Calculated properties

According to r²SCAN, the MnFe<sub>4</sub>(0001) surface (R-3m) (4.0 Å film) has a surface energy σ of 2.74 J/m^2.
According to HSE, a neutral S vacancy defect (Vac<sub>S</sub>) in spinel HgIn<sub>2</sub>S<sub>4</sub> (28-atom cell) has an avg. 1NN radial relaxation around the defect (+ outward, − inward) of -0.237 Å and a greatest distance moved by any host atom of 1.502 Å.
According to GGA-PBEsol, the TaMo<sub>8</sub>(110) surface (I4/mmm) (6.7 Å film) has an electron work function of 4.78 eV.
At the r²SCAN level, SrV<sub>2</sub>MoO<sub>8</sub> (C2/m) shows a volume per atom of 15.0 Å^3/atom.
According to HSEsol, the Cd<sub>3</sub>Hg<sub>2</sub>S<sub>3</sub>Se<sub>2</sub>(100) surface (C2) (18.8 Å film) (remark: doubtful: it includes the strain energy of another functional's geometry) has a surface energy σ of 0.58 J/m^2.
According to HSE, the NiSbO<sub>2</sub>(001) surface (C222<sub>1</sub>) (9.8 Å film) has a net magnetization of 0.25 μB/atom.
At the SG4 level, the BaMgPtGe<sub>2</sub>(100) surface (I-4m2) (4.4 Å film) (remark: doubtful: it includes the strain energy of another functional's geometry) shows a surface energy σ of 0.80 J/m^2.
At the r2SCAN+SOC level, the Ti<sub>4</sub>MoN<sub>4</sub>(001) surface (I4/m) (8.4 Å film) shows an electron work function of 3.05 eV.
According to AM05, Sb-site Si (Si<sub>Sb</sub>) in K<sub>2</sub>Li<sub>4</sub>AsSb (Pmm2) (1 in 4) (remark: doubtful: the moment doesn't fit the electron count, so bands are partly filled on this k-mesh) has a theoretical largest gap near E<sub>F</sub> of 0.358 eV and a theoretical ε(lowest unoccupied) − ε(highest occupied) of 0.000 eV.
At the optPBE-vdW level, the Ag<sub>2</sub>In(001) surface (Pnma) (13.2 Å film) shows an electron work function of 4.32 eV.
At the PET-OMat-S (machine-learned potential) level, Sr<sub>2</sub>MoWO<sub>6</sub> (C2/m) shows a bulk modulus B<sub>0</sub> of 151 GPa.
According to r2SCAN+D3(BJ), the MgZn<sub>3</sub>S<sub>4</sub>(010) surface (Cm) (3.8 Å film) has a theoretical minimum vertical band gap of 3.713 eV. Experimentally, Zn0.75Mg0.25S (alloy, P63mc) has a band gap of 3.95 eV (film, 300 K, optical transmission).
At the r²SCAN level, Pd substituting for Ni in HfPtNi4 (F-43m) (1 in 16) shows a density of electronic states g(E) within roughly 0.4 eV on either side of the Fermi level of 1.011 states/eV per atom.
At the SCAN+rVV10 level, Sn-site Cd (Cd<sub>Sn</sub>) (site 2 of 3) in Mg<sub>4</sub>Pd<sub>2</sub>Sn<sub>5</sub> (P2/m) (1 in 15) shows a density of electronic states g(E) within roughly 0.4 eV on either side of the Fermi level of 0.327 states/eV per atom.
At the r2SCAN+D3(BJ)-ATM level, the Ti<sub>5</sub>Ir<sub>6</sub>Zn(001) surface (Immm) (18.5 Å film) shows an electron work function of 4.62 eV.
According to r2SCAN+rVV10, Mg4S3Te (P-4m2) has a volume per atom of 24.8 Å^3/atom.
According to r²SCAN, the InGa<sub>3</sub>(100) surface (I4/mmm) (10.2 Å film) has an electron work function of 4.23 eV.
According to r²SCAN, MgCd<sub>4</sub>S<sub>5</sub> (I-4m2) has a formation enthalpy of -0.99 eV atom⁻¹.
According to TM, a neutral Sb vacancy defect (Vac<sub>Sb</sub>) in Al<sub>8</sub>P<sub>3</sub>As<sub>4</sub>Sb (Pm) (64-atom cell, from the pure elements) (remark: doubtful: it includes the strain energy of another functional's geometry) has an E<sub>f</sub> of 2.53 eV.
According to DD-RSH-CAM, Se-site Bi (Bi<sub>Se</sub>) (site 1 of 6) in MgCd<sub>2</sub>Se<sub>3</sub> (P1) (1 in 12) has a theoretical ε(lowest unoccupied) − ε(highest occupied) of 0.000 eV and a maximum local spin moment of 0.363 μB.
According to r2SCAN+SOC, Au-site Hg (Hg<sub>Au</sub>) (4-fold site) in Ba<sub>2</sub>PdAu<sub>3</sub>Zn<sub>4</sub> (P-4m2) (1 in 12) has a density of electronic states g(E) within roughly 0.4 eV on either side of the Fermi level of 0.449 states/eV per atom.
At the HSE level, a neutral Cl vacancy defect (Vac<sub>Cl</sub>) in a sheet of HgTeCl (36-atom cell) (remark: doubtful) shows an electron work function of 3.99 eV.
At the HSE level, Ti-site Pt (Pt<sub>Ti</sub>) in Ti<sub>2</sub>AlC MAX phase (P6<sub>3</sub>/mmc) (6.25% Pt) shows a density of electronic states g(E) within roughly 0.4 eV on either side of the Fermi level of 0.292 states/eV per atom.
According to HSE, the Ta<sub>2</sub>Nb<sub>9</sub>(001) surface (C2/m) (18.6 Å film) has an electron work function of 3.83 eV.